| Crystal | Symmetry | System | Theory | Remark | Result | measured |
|---|---|---|---|---|---|---|
| CoAl₂ | P-3m1 | - | r2SCAN | - | DOS within ~0.2 eV of E_F 0.445 states/eV per atom; spin polarisation in the vicinity of the Fermi level -21.77 %; maximum local spin moment 0.984 Bohr magnetons | - |
| Ag2H2OTe | Pm | - | PBEsol | - | mean first-shell distance at the Ag site 2.489 angstrom | - |
| LiZr₂NiIn | Cmmm | - | PBE | - | DOS within ~0.2 eV of E_F 0.854 states/eV per atom | - |
| beta-AgI | P6₃mc | - | PBEsol | doubtful | direction-averaged optical dielectric constant 5.454; polarization-averaged long-wavelength refractive index 2.336 | electronic permittivity = 4.2 (β (wurtzite)), refractive index = 2.21 (iodargyrite, at 589 nm) |
| Li₂VBiO₆ | R3 | ε_biax = +1% in the (0001) plane | PET-OMAD-S (machine-learned potential) | - | E(ε) − E(0) 1.730 meV per atom; direction-averaged in-plane stress σ_ip (positive for tension) 2.525 GPa | - |
| cubic Y₂O₃ | Ia-3 | - | r2SCAN | doubtful: it includes the strain energy of another functional's geometry | formation energy per atom -3.94 eV per atom | formation enthalpy = -1905.3 kJ/mol (298 K) |
| anti-CdCl2-type Cs₂O | - | ε_biax = +1% in the (0001) plane | PBEsol | - | cell parameter a 4.166 angstrom; c-axis lattice parameter 20.52 angstrom; theoretical density 4.551 g/cm^3; ⟨d_NN⟩ 2.832 angstrom; shortest center-to-vertex distance in the O coordination polyhedron 2.832 angstrom; longest center-to-vertex distance in the O coordination polyhedron 2.832 angstrom | unstrained Cs2O (R-3m): a = 4.256, c = 18.99 Å (X-ray powder diffraction); unstrained Cs2O (hexagonal, R-3m): density = 4.65 g/cm³ (298 K) |
| Sn2Si2CGe3 | Amm2 | +1.5% uniaxial strain along [010] | LDA | - | DOS within ~0.2 eV of E_F 0.121 states/eV per atom | - |
| PtNiCu2Al4 | Pmmm | -1% biaxial strain in the (001) plane | MACE-MPA-0 (machine-learned potential) | doubtful: it relaxed to a cell whose proportions differ from the given one's by over 8% | E(ε) − E(0) 0.982 meV per atom; direction-averaged in-plane stress σ_ip (positive for tension) -1.137 GPa | - |
| Ti₂CoCu | P4mm | - | PBEsol | - | DOS within ~0.2 eV of E_F 1.047 states/eV per atom; average Fermi velocity 2.042 10⁵ m/s; spin polarisation in the vicinity of the Fermi level -23.80 %; maximum local spin moment 0.623 Bohr magnetons; unscreened plasma energy averaged over polarisation directions 3.331 eV; unscreened plasma energy in the basal plane 3.258 eV | - |
| rock-salt VN | - | - | PBEsol | doubtful: the cell's symmetry or starting geometry may have kept it from a lower structure | DOS within ~0.2 eV of E_F 0.815 states/eV per atom; average Fermi velocity 4.594 10⁵ m/s; VRH shear modulus G 178.3 GPa; aggregate Young's modulus Y (VRH) 456.4 GPa; elastic stiffness coefficient c11 693.8 GPa; elastic stiffness coefficient c12 170.5 GPa | shear modulus = 159 GPa (isotropic average), Young's modulus = 380 GPa (cubic, 298 K); VN (Fm-3m): C12 = 135 GPa (film, line-focus acoustic microscopy); VN (cubic, Fm-3m): C11 = 530 GPa (epitaxial single-crystal film on MgO(001), 1.2 um thick, SAW velocity directional variation) |
| Cd2SSe | P3m1 | - | r2SCAN | - | bulk modulus B_0 55 GPa | - |
| InGaN₂ | P3m1 | ε_biax = +2.4% in the (0001) plane | GW (G₀W₀@PBE) | - | theoretical band gap 0.76 eV | In0.5Ga0.5N (alloy, wurtzite, P63mc): band gap = 1.75 eV (film, 295 K, optical absorption) |
| Co4Hf4Ge7 | I4/mmm | +0.5% biaxial strain in the (001) plane | PBE | doubtful: the average over energy may be far from the value at the Fermi level itself, and can even change the other way | DOS within ~0.4 eV of E_F 0.562 states/eV per atom | - |
| Hf3ZrCN3 | Pm | +1.6% uniaxial strain along [100] | PBEsol | - | longest center-to-vertex distance in the C coordination polyhedron 2.279 angstrom; strain averaged over the two transverse directions -0.284 % | - |
| ZnGa₆SiN₈ | P-42m | shear strain of +1.2% between the [110] and [001] directions | AM05 | doubtful | reciprocal of the direction-averaged inverse hole effective mass 0.503 m₀ | - |
| 8H-SiC | P6₃mc | ε_biax = +1.6% in the (0001) plane | PBE | - | theoretical band gap 1.70 eV | unstrained SiC (8H, P63mc): band gap = 2.86 eV (indirect, exciton gap) |
| InGa₃Se₃S | P3m1 | at p = 6 GPa | LDA | - | theoretical band gap 0.51 eV | - |
| half-Heusler IrMnSb | F-43m | +1.2% uniaxial strain parallel to [001] | revPBE | - | DOS within ~0.2 eV of E_F 0.486 states/eV per atom; average Fermi velocity 4.288 10⁵ m/s; spin polarisation in the vicinity of the Fermi level 43.16 %; maximum local spin moment 3.294 Bohr magnetons | - |
| BaSrZrGeO₆ | F-43m | - | SCAN | doubtful | average electron effective mass 0.43 m₀ | - |
| Pb3Zr2TiO9 | Amm2 | - | MACE-MPA-0 (machine-learned potential) | - | formation energy per atom -2.54 eV per atom | - |
| TaWS₃Se | P3m1 | ε_biax = -1% in the (0001) plane | LDA | - | DOS within ~0.2 eV of E_F 0.438 states/eV per atom | - |
| LiNbF₃ | P6₃/mmc | - | PBE | - | elastic stiffness coefficient c33 107.0 GPa; elastic stiffness coefficient c44 1.29 GPa | - |
| TaMoC2 | R-3m | +2.4% biaxial strain in the (10-10) plane | PBEsol | - | c-axis lattice parameter 15.51 angstrom; theoretical density 11.48 g/cm^3; ⟨d_NN⟩ 2.197 angstrom; shortest center-to-vertex distance in the Ta coordination polyhedron 2.197 angstrom; longest center-to-vertex distance in the Ta coordination polyhedron 2.228 angstrom; (10-10) out-of-plane strain -1.679 % | - |